Simulation summary

Q: What does r²SCAN give for a (11-20) film of Pt2PdTe6 (about 10 Å thick ({10-10} on the underlying hexagonal axes), with Se for the outermost Te)?
A: The calculated band gap is 0.00 eV.

Task: estimate the HSE06 result for a (001)-cut slab of Mg3PdIn (slab thickness of about 9 Å, indexed in the ordered cell, In atoms nearest the surface replaced with Al).
Answer: calculated band gap 0.00 eV

Task: estimate the HSEsol result for stishovite (silicon(IV) oxide).
Answer: calculated band gap 7.73 eV
In the lab, SiO2 (P42/mnm) shows an optical gap of 8.75 eV (single crystal, 290 K, optical absorption threshold).

Task: estimate the HSE12s result for InSiTe3 in P-31m.
Answer: calculated band gap 1.03 eV

Q: What does vdW-DF2 give for a SrNi2Ge2(101) slab in I4/mmm (3.8 Å thick film)?
A: The calculated band gap is 0.00 eV.
In the lab, bulk SrNi2Ge2 (ThCr2Si2 type, I4/mmm) shows a band gap of 0 eV (a metal, no gap).

Task: estimate the TASK result for an Y2Sc2AlN5(100) slab in C2/m (14.1 Å thick film).
Answer: calculated band gap 0.67 eV

Q: What does HISS give for Mo4InGeC2 in P-6m2?
A: The calculated band gap is 0.00 eV.

Q: What does EV93 give for the (100) surface of PtPd3Ag2 in P21/m (7.9 Å film)?
A: The calculated band gap is 0.00 eV.

Task: estimate the HISS result for an Ir5CoAl4(110) slab in P4/mmm (8.4 Å thick film).
Answer: calculated band gap 0.00 eV

Q: What does HSE06 give for WPt2Ni in I4/mmm?
A: The calculated band gap is 0.00 eV.

Task: estimate the r2SCAN+SOC result for the (110) surface of Sc2RuIr in Fm-3m (4.5 Å film).
Answer: calculated band gap 0.00 eV

Q: What does r²SCAN give for Ta3VCo2 in Fmm2?
A: The calculated band gap is 0.00 eV.